First-principles data

| Formula | Symmetry | Case | Method | Result | measured |
|---|---|---|---|---|---|
| Mn3GeC | Pm-3m | - | PBEsol | net moment 0.6 μB/atom | - |
| Ga2Ag2Se3Te | P3m1 | on the lattice of In2Ga2Se3Te | PBE+D3(BJ) | mean distance to the nearest neighbour 2.565 Å; mean distance from the Ag site to its 4 nearest neighbours 2.606 Å | - |
| SnGe2Si3N8 | Pm | - | PBE | static permittivity 10 | - |
| CoAgAl2 | P4/mmm | at 6 GPa | PBEsol | density of states within about 0.2 eV of the Fermi level 0.376 states/eV per atom; mean Fermi velocity 5.852 10⁵ m/s; spin polarisation near the Fermi level 2.29 %; largest spin moment on one atom 0.452 μB | - |
| B2NP | P-4m2 | - | WC | volume 9 Å³/atom | - |
| delafossite CuTaN2 | R-3m | - | PET-OMat-S (machine-learned potential) | energy of formation -0.6 eV/atom | - |
| MoHfN2 | P-6m2 | - | SCAN | density of states within about 0.2 eV of the Fermi level 0.569 states/eV per atom | - |
| Al4As3Bi | P3m1 | - | SevenNet-l3i5+D3(BJ) (machine-learned potential) | shear modulus (Hill average) 22.74 GPa; Young's modulus (Hill average) 60.57 GPa; elastic constant C11 90.15 GPa; elastic constant C12 45.45 GPa; elastic constant C13 39.65 GPa; elastic constant C33 111.4 GPa | - |
| RuNiAl2 | P21 | - | PBE | energy of formation -0.5 eV/atom | - |
| Sn2Si3 | Cm | -1% biaxial strain in the (001) plane | GFN1-xTB (tight binding) | volume 25 Å³/atom | - |
| PbBeAs2 | R3m | - | revTPSS | volume 24 Å³/atom | - |
| vacancy-ordered double perovskite caesium hafnium iodide | - | +1% biaxial strain in the (110) plane | r2SCAN | volume 46 Å³/atom | unstrained Cs2HfI6 (Fm-3m): volume 43.46 Å³/atom (diffraction) |